DFT results

hexagonal MnCu4In(10-10) (P6_3mc); RPBE (remark: on (10−10), next to Cu and Mn); RPBE dissociative adsorption energy of H2 (adjacent fragments) -0.33 eV
hexagonal ThCo2Ni3 (P6/mmm); r²SCAN; heat of formation -0.17 eV per atom
monoclinic N6SO2 (C2/c); r²SCAN+rVV10; lattice energy UL 70.0 kJ/mol
orthorhombic ScHf2Sn (Cmcm); r²SCAN; heat of formation -0.30 eV per atom
MnPd3Ge2 (P-62m); r²SCAN; max. atomic moment 3.92 Bohr magnetons; magnetisation μ0M 0.00 T; absolute DOS spin polarization at EF 0.00 %; ferromagnetic stabilization energy relative to the lowest competing magnetic order -12 meV per magnetic atom
tetragonal Ag2ZnGeTe4 (I-4), neutral missing tellurium atom (V_Te); r²SCAN; ΔM_tot per vacancy 0.00 Bohr magnetons
orthorhombic cadmium stannate; DD-r²SCANH with spin-orbit coupling; calculated bandgap energy 2.86 eV
AlGeSe (R-3m); r²SCAN+D4; modulus of rigidity 22 GPa; Young modulus 54 GPa
chalcopyrite silver gallium telluride; r²SCAN; cell volume per atom 30.7 Å³/atom [experimental value: volume = 29.51 Å³/atom (diffraction)]
hexagonal Ba3OsN3 (P6_3/m); r²SCAN; compression modulus 55 GPa
tetragonal YGa11Al4P16 (I-42m), without spin polarization; r²SCANh; cell volume per atom 20.9 Å³/atom
orthorhombic Sc2GaAs(0 1 0) (Cmcm); r²SCAN+rVV10; WF 4.12 eV